Calculated properties

compound; space group; case; measured; theory; result
KP3; #1; -; -; HSE06; volume 30 Å³ per atom
LiThSb2; P4/nmm; -; -; r2SCAN, from the Fermi surface; mean plasma frequency 3.36 eV
ZnBiSb; P41212; -; -; r2SCAN; "density 6.60 g/cm³; energy above competing phases 53 meV/atom; cohesive energy 2.10 eV/atom"
Zn2GaPS2; Cmc21; -; -; r2SCAN; bulk modulus 78 GPa
GST-124; #65; treated as non-magnetic; -; r2SCAN+rVV10; theoretical band gap 0.0 eV
W2ReB6; Cmcm; -; -; r2SCAN; volume 9 Å³ per atom
As4Au3La3; #220; -; -; r2SCAN, Reuss's bound at 300 K; Reuss bulk modulus at 300 K by r2SCAN 80.0 GPa
O4RhTa; #109; -; -; r2SCAN, Reuss's bound at 300 K; Reuss bulk modulus at 300 K by r2SCAN 242.6 GPa
ordered Ga0.5Al1.5O3; #146; -; Ga0.5Al1.5O3 (alloy, R-3c): band gap = 7.88 eV (film, XPS energy-loss onset); HSE06; theoretical band gap 6.8 eV
Ag6Al4BaGe2O12; #12; -; -; r2SCAN; "least plasma energy over polarisations 0.01 eV; ratio of the second-greatest to the greatest of the three principal plasma energies 1; share of sunlight that a flat surface absorbs 52 %; transmittance of daylight through a film 10 nm thick 98 %; plasmonic quality −ε1/ε2 at 633 nm 0.00; reflectance at 633 nm 57 %"
Cr2O10TiV2; #2; -; -; r2SCAN+U; volume 12 Å³ per atom
PtGa4; Im-3m; -; -; revTPSS; formation energy -0.1 eV per atom